{"formula": "GeSi3Ta4Zr4", "sg": "I4mm, tetragonal", "xc": "PBEsol", "bulk modulus [GPa]": 167}
{"formula": "InO4P", "sg": "I-4, tetragonal", "xc": "PBEsol", "bulk modulus [GPa]": 17, "expt.": "InO4P (Cmcm): bulk modulus 97 GPa (powder, synchrotron XRD in a diamond anvil cell)"}
{"formula": "Mn2AuC", "sg": "C2/m", "xc": "LDA", "net magnetic moment [μB per atom]": 1.23}
{"formula": "Hf2Nb5", "sg": "R-3m", "xc": "LDA", "density of states within about 0.2 eV of the Fermi level [states/eV per atom]": 1.563}
{"formula": "AlN2Sc", "sg": "I4_1/amd, tetragonal", "case": "under 4 GPa pressure", "xc": "PBEsol", "volume [Å³ per atom]": 9.7}
{"formula": "Ag2GeHgS4", "sg": "I-42m, tetragonal", "case": "(001) biaxial strain, ε∥ = -3%, ε⊥ = 0", "xc": "r2SCAN", "remark": "without LO-TO splitting", "highest zone-center phonon frequency [cm⁻¹]": 405}
{"formula": "Y2CuZnAs2O2", "sg": "P-4m2", "case": "+2.4% biaxial strain in the (110) plane", "xc": "HSE06", "lowest optical phonon at the zone centre (negative if imaginary) [cm⁻¹]": 39.82}
{"formula": "F6NiSn", "sg": "R-3, rhombohedral", "case": "under 10 GPa pressure", "xc": "r2SCAN", "volume [Å³ per atom]": 10.9, "expt.": "F6NiSn (R-3) at ambient pressure: volume 13.18 Å³/atom (diffraction)"}
{"formula": "BeLiP", "sg": "P4/nmm, tetragonal", "case": "+1.5% [001] uniaxial strain, lateral dimensions fixed", "xc": "mBJ", "hole mass (harmonic mean over directions) [m_e]": 0.411}
{"formula": "CaFe2Al3", "sg": "P4/mmm", "case": "+1.12% shear strain between [110] and [001]", "xc": "r2SCAN", "net magnetic moment [μB per atom]": 0.76}
{"formula": "Cr2Rh9V", "sg": "P-3m1, trigonal", "xc": "PBEsol", "volume [Å³ per atom]": 13.1}
{"formula": "In4PAs3", "sg": "Amm2", "xc": "PBEsol", "formation energy [eV per atom]": -0.19}
{"formula": "AgCuIn", "sg": "I4mm, tetragonal", "xc": "MS-PBEl", "density of states within about 0.2 eV of the Fermi level [states/eV per atom]": 0.242, "mean Fermi velocity [10⁵ m/s]": 12.02}
{"formula": "Al2BaSe6Si", "sg": "P1, triclinic", "xc": "HSE06", "calculated smallest direct gap [eV]": 3.451}
{"formula": "Al4AsPSb2", "sg": "I-4, tetragonal", "xc": "HSE06", "calculated smallest direct gap [eV]": 1.832}
{"formula": "S2Sc3", "sg": "R-3m, rhombohedral", "case": "-1.2% [0001] uniaxial strain", "xc": "HSE06", "density of states within about 0.2 eV of the Fermi level [states/eV per atom]": 0.583}
{"formula": "Cs2HgPo2", "sg": "C2/m, monoclinic", "case": "+1% [001] uniaxial strain", "xc": "B1WC", "calculated band gap [eV]": 1.55}
{"formula": "Ti4GaPb", "sg": "P-6m2", "xc": "PET-MAD-S 1.6 (machine-learned potential)", "remark": "without LO-TO splitting", "highest zone-center phonon frequency [cm⁻¹]": 288}
{"formula": "Ba3SrAg4Te6", "sg": "Cm", "xc": "r2SCAN+SOC", "remark": "doubtful: it includes the strain energy of another functional's geometry", "formation energy [eV per atom]": -1.22}
{"formula": "F6LiV", "sg": "C2/m, monoclinic", "xc": "PET-MAD-S 1.6 (machine-learned potential)", "formation energy [eV per atom]": -3.06}
{"formula": "Br6CaRbSb", "sg": "P312, trigonal", "xc": "HSE06", "lowest optical phonon at the zone centre (negative if imaginary) [cm⁻¹]": 24.13}
{"formula": "Br2CoF2K2", "sg": "C2/m, monoclinic", "case": "(001) biaxial strain, ε∥ = +2%, ε⊥ = 0", "xc": "r2SCAN", "net magnetic moment [μB per atom]": 0.43}
{"formula": "wolframite-type InNbO4", "xc": "r2SCAN+D3(BJ)-ATM", "formation energy [eV per atom]": -2.53}
{"formula": "Ge2TaTi", "sg": "P2/m, monoclinic", "xc": "PET-OMat-S (machine-learned potential)", "formation energy [eV per atom]": -0.27}
{"formula": "MgGa2SnO6", "sg": "P-3m1", "xc": "rVV10", "shear modulus (Hill average) [GPa]": 52.74, "Young's modulus (Hill average) [GPa]": 132.5, "elastic constant C11 [GPa]": 253.3, "elastic constant C12 [GPa]": 92.06, "elastic constant C13 [GPa]": 51.67}
{"formula": "NbReTa2", "sg": "Fm-3m, cubic", "xc": "PBEsol", "density of states within about 0.2 eV of the Fermi level [states/eV per atom]": 0.729, "mean Fermi velocity [10⁵ m/s]": 6.459, "Drude plasma energy (mean over directions) [eV]": 7.721, "resistivity times mean free path, ρλ (mean over directions) [10⁻¹⁶ Ω m²]": 6.466}
{"formula": "B20 NiSi", "sg": "P2_13, cubic", "case": "under biaxial strain of -2% in the (001) plane", "xc": "r2SCAN", "volume [Å³ per atom]": 11.0, "expt.": "unstrained NiSi (Pnma): volume 12.10 Å³/atom (diffraction)"}
{"formula": "alpha-SSn", "sg": "Pnma, orthorhombic", "case": "under biaxial strain of +2.4% in the (010) plane", "xc": "HSE06", "calculated band gap [eV]": 1.45, "expt.": "unstrained SSn (alpha-SSn, orthorhombic Pnma): band gap 1.05 eV"}
{"formula": "WC-type NW", "case": "applied [0001]–[1-100] shear of +1.5%", "xc": "HISS", "lowest optical phonon at the zone centre (negative if imaginary) [cm⁻¹]": 488.1}
{"formula": "2H-WTe2", "sg": "P63/mmc", "xc": "evGW@r2SCAN", "calculated smallest direct gap [eV]": 1.423}
{"formula": "BeSeTeZn", "sg": "R3m, rhombohedral", "case": "+4.5% [1-100] uniaxial strain", "xc": "DSH", "calculated band gap [eV]": 2.47}
{"formula": "Br6STl2", "sg": "Fm-3m, cubic", "xc": "LAK", "formation energy [eV per atom]": -0.63}